First-principles data

formula, symmetry, case, functional, result, observed
NbTeSe, -, 2D sheet, LDA, unit-cell edge length a 3.497 angstrom; average nearest-neighbor distance ⟨dNN⟩ 2.627 angstrom; vertical height h between the lowest and highest atoms 3.464 angstrom, -
ScAlP₂, P3m1, -, GGA-PBEsol, unit-cell edge length a 4.001 angstrom; unit cell dimension c 6.616 angstrom; crystal density 2.423 g/cm³; average nearest-neighbor distance ⟨dNN⟩ 2.412 angstrom, -
Cu3FeNi2O6, C2/m, -, PBE+U, unit-cell edge length a 5.252 angstrom; lattice parameter b 9.090 angstrom; unit cell dimension c 5.976 angstrom; angle β between the conventional lattice vectors a and c 107.1 deg, -
Heusler Ni2MnSn, Fm-3m, -, GGA-PBEsol, unit-cell edge length a 5.962 angstrom; crystal density 9.121 g/cm³; average nearest-neighbor distance ⟨dNN⟩ 2.582 angstrom, a = 6.045 Å (D0_3)
ordered Rb₀.₅K₀.₅NiF₃, P4/mmm, -, PBE+U, unit-cell edge length a 5.793 angstrom; unit cell dimension c 4.092 angstrom, -
NaCrSe₂, R-3m, -, GGA-PBE, unit-cell edge length a 3.775 angstrom; unit cell dimension c 20.46 angstrom; crystal density 4.594 g/cm³; average nearest-neighbor distance ⟨dNN⟩ 2.675 angstrom, "a = 3.708 Å (α-NaFeO2 type, hexagonal axes)"
In₂AlN₃, P3m1, -2% biaxial strain in the (0001) plane, GGA-PBE, unit-cell edge length a 3.348 angstrom; unit cell dimension c 17.01 angstrom; crystal density 6.007 g/cm³; average nearest-neighbor distance ⟨dNN⟩ 2.019 angstrom; minimum first-shell distance around Al 1.878 angstrom; longest center-to-vertex distance in the Al coordination polyhedron 2.011 angstrom, -
SbAgSn₂Al₂, P-6m2, at 6 GPa, GGA-PBE, unit-cell edge length a 4.851 angstrom; unit cell dimension c 6.223 angstrom; crystal density 6.823 g/cm³; average nearest-neighbor distance ⟨dNN⟩ 2.846 angstrom; minimum first-shell distance around Sb 2.800 angstrom; longest center-to-vertex distance in the Sb coordination polyhedron 3.247 angstrom, -
ordered Sr₃Sn₀.₅Ge₀.₅O, Imm2, -, GGA-PBEsol, unit-cell edge length a 7.144 angstrom; lattice parameter b 10.10 angstrom; unit cell dimension c 7.164 angstrom; crystal density 4.814 g/cm³; average nearest-neighbor distance ⟨dNN⟩ 2.691 angstrom, -
TaSiC₂, P3m1, -, GGA-PBE, unit-cell edge length a 3.220 angstrom; unit cell dimension c 5.556 angstrom; crystal density 7.757 g/cm³; average nearest-neighbor distance ⟨dNN⟩ 1.970 angstrom; minimum first-shell distance around Ta 2.060 angstrom; longest center-to-vertex distance in the Ta coordination polyhedron 2.179 angstrom, -
ordered Zr₀.₂₅Ti₀.₇₅Si, P2₁/m, +0.75% uniaxial strain along [010], r²SCAN, unit-cell edge length a 6.627 angstrom; lattice parameter b 3.704 angstrom; unit cell dimension c 10.16 angstrom; crystal density 4.623 g/cm³; average nearest-neighbor distance ⟨dNN⟩ 2.509 angstrom; minimum first-shell distance around Zr 2.644 angstrom, -
Ni₃Cu₃Sn₂, Pm, +1% uniaxial strain along [100], r²SCAN, unit-cell edge length a 4.646 angstrom; lattice parameter b 4.271 angstrom; unit cell dimension c 5.326 angstrom; crystal density 9.493 g/cm³; average nearest-neighbor distance ⟨dNN⟩ 2.572 angstrom; minimum first-shell distance around Cu 2.531 angstrom, -
Bi₂P₂Se₃, R-3m, -, GGA-PBEsol, unit-cell edge length a 3.537 angstrom; unit cell dimension c 44.42 angstrom; crystal density 7.421 g/cm³; average nearest-neighbor distance ⟨dNN⟩ 2.776 angstrom, -
VWC, Pmn2₁, +1.6% uniaxial strain along [100], GGA-PBE, unit-cell edge length a 3.006 angstrom; lattice parameter b 5.147 angstrom; unit cell dimension c 4.597 angstrom; crystal density 11.52 g/cm³; average nearest-neighbor distance ⟨dNN⟩ 2.059 angstrom; minimum first-shell distance around V 2.027 angstrom, -
BaEuCuSi₃, Fddd, -, PBE+U, unit-cell edge length a 8.337 angstrom; lattice parameter b 14.36 angstrom; unit cell dimension c 19.05 angstrom, -
argutite (germania), -, +1.5% biaxial strain in the (001) plane, GGA-PBE, unit-cell edge length a 4.553 angstrom; unit cell dimension c 2.883 angstrom; crystal density 5.813 g/cm³; average nearest-neighbor distance ⟨dNN⟩ 1.897 angstrom; minimum first-shell distance around Ge 1.897 angstrom; longest center-to-vertex distance in the Ge coordination polyhedron 1.987 angstrom, "unstrained GeO2 (rutile, P42/mnm): a = 4.394, c = 2.852 Å; unstrained GeO2 (tetragonal, P42/mnm): density 6.24 g/cm³"
FePdAgIn, F-43m, at 4 GPa, GGA-PBEsol, unit-cell edge length a 6.278 angstrom; crystal density 10.34 g/cm³; average nearest-neighbor distance ⟨dNN⟩ 2.718 angstrom; minimum first-shell distance around Ag 2.718 angstrom; longest center-to-vertex distance in the Ag coordination polyhedron 2.718 angstrom; relative volume change -2.670 %, -
CuBiSe₂, Pmmn, -, PBE+D3(BJ), unit-cell edge length a 3.944 angstrom; lattice parameter b 4.145 angstrom; unit cell dimension c 11.26 angstrom; crystal density 7.769 g/cm³; average nearest-neighbor distance ⟨dNN⟩ 2.686 angstrom; minimum first-shell distance around Bi 2.964 angstrom, -
PaIr3, Pm-3m, -, r²SCAN, unit-cell edge length a 4.063 angstrom; crystal density 19.99 g/cm³; average nearest-neighbor distance ⟨dNN⟩ 2.873 angstrom; minimum first-shell distance around Pa 2.873 angstrom; longest center-to-vertex distance in the Pa coordination polyhedron 2.873 angstrom, a = 4.047 Å (diffraction)
ordered CrTa₀.₅Nb₀.₅O₄, Imm2, -, GGA-PBEsol, unit-cell edge length a 6.570 angstrom; lattice parameter b 6.578 angstrom; unit cell dimension c 5.954 angstrom; crystal density 6.528 g/cm³; average nearest-neighbor distance ⟨dNN⟩ 1.935 angstrom, -
pentaniobium trisilicide (Nb₅Si₃), P6₃/mcm, at 2 GPa, GGA-PBE, unit-cell edge length a 7.539 angstrom; unit cell dimension c 5.253 angstrom; crystal density 7.049 g/cm³; average nearest-neighbor distance ⟨dNN⟩ 2.605 angstrom; minimum first-shell distance around Nb 2.598 angstrom; longest center-to-vertex distance in the Nb coordination polyhedron 3.262 angstrom, "Nb5Si3 (hexagonal, P63/mcm) at ambient pressure: density 7.05 g/cm³ (stabilized by carbon, nitrogen and boron); Nb5Si3 (γ, Mn5Si3 type (D88), P63/mcm) at ambient pressure: a = 7.536, c = 5.248 Å"
Fe₇Co, P2/m, +0.8% biaxial strain in the (100) plane, GGA-PBE, unit-cell edge length a 2.448 angstrom; lattice parameter b 4.045 angstrom; unit cell dimension c 9.401 angstrom; crystal density 8.057 g/cm³; average nearest-neighbor distance ⟨dNN⟩ 2.448 angstrom; minimum first-shell distance around Co 2.448 angstrom, -
Hg₃Zn₃STe₅, P3m1, -, r²SCAN, unit-cell edge length a 4.396 angstrom; unit cell dimension c 21.80 angstrom; crystal density 6.681 g/cm³; average nearest-neighbor distance ⟨dNN⟩ 2.649 angstrom, -
ordered Hf₀.₅Ti₀.₅O₂, P2₁, -1.6% biaxial strain in the (001) plane, GGA-PBEsol, unit-cell edge length a 4.866 angstrom; lattice parameter b 4.953 angstrom; unit cell dimension c 5.173 angstrom; crystal density 7.825 g/cm³; average nearest-neighbor distance ⟨dNN⟩ 1.970 angstrom; minimum first-shell distance around Hf 2.010 angstrom, unstrained Hf0.5Ti0.5O2 (Pbcn): density 7.21 g/cm³
Na6GeS, P-6m2, at 2 GPa, GGA-PBEsol, unit-cell edge length a 4.953 angstrom; unit cell dimension c 8.725 angstrom; crystal density 2.174 g/cm³; average nearest-neighbor distance ⟨dNN⟩ 2.852 angstrom; minimum first-shell distance around Na 2.810 angstrom; longest center-to-vertex distance in the Na coordination polyhedron 3.254 angstrom, -
CuGaW2O8, C2/c, +2% biaxial strain in the (100) plane, r²SCAN, unit-cell edge length a 9.050 angstrom; lattice parameter b 11.60 angstrom; unit cell dimension c 5.034 angstrom; crystal density 7.907 g/cm³; average nearest-neighbor distance ⟨dNN⟩ 1.890 angstrom; minimum first-shell distance around W 1.811 angstrom, -
silicon-II, -, -, GGA-PBEsol, unit-cell edge length a 4.769 angstrom; unit cell dimension c 2.643 angstrom; crystal density 3.104 g/cm³; average nearest-neighbor distance ⟨dNN⟩ 2.474 angstrom; minimum first-shell distance around Si 2.474 angstrom; longest center-to-vertex distance in the Si coordination polyhedron 2.643 angstrom, "Si (cubic, Fd-3m): density 2.33 g/cm³ (298 K)"
ZnCd₅Te₆, P31m, -2% biaxial strain in the (0001) plane, r²SCAN, unit-cell edge length a 7.766 angstrom; unit cell dimension c 7.625 angstrom; crystal density 5.807 g/cm³; average nearest-neighbor distance ⟨dNN⟩ 2.738 angstrom; minimum first-shell distance around Te 2.635 angstrom; longest center-to-vertex distance in the Te coordination polyhedron 2.829 angstrom, -
Hf₄CN₃, Pm-3m, -, r²SCAN, unit-cell edge length a 4.542 angstrom; crystal density 13.61 g/cm³; average nearest-neighbor distance ⟨dNN⟩ 2.271 angstrom; minimum first-shell distance around N 2.271 angstrom; longest center-to-vertex distance in the N coordination polyhedron 2.271 angstrom, -
MgTl₂C₂, P-3m1, -, rev-vdW-DF2, unit-cell edge length a 3.673 angstrom; unit cell dimension c 7.264 angstrom; crystal density 8.941 g/cm³; average nearest-neighbor distance ⟨dNN⟩ 2.395 angstrom, -
TaSi₃C₄, P3m1, -0.8% uniaxial strain along [0001], GGA-PBE, unit-cell edge length a 3.169 angstrom; unit cell dimension c 10.53 angstrom; crystal density 5.678 g/cm³; average nearest-neighbor distance ⟨dNN⟩ 1.924 angstrom; minimum first-shell distance around Ta 2.041 angstrom; longest center-to-vertex distance in the Ta coordination polyhedron 2.163 angstrom, -
ordered Zn₀.₅Hg₀.₅Te, P-4m2, +0.5% biaxial strain in the (001) plane, GGA-PBEsol, unit-cell edge length a 4.465 angstrom; unit cell dimension c 6.280 angstrom; crystal density 6.912 g/cm³; average nearest-neighbor distance ⟨dNN⟩ 2.692 angstrom; minimum first-shell distance around Zn 2.653 angstrom; longest center-to-vertex distance in the Zn coordination polyhedron 2.653 angstrom, -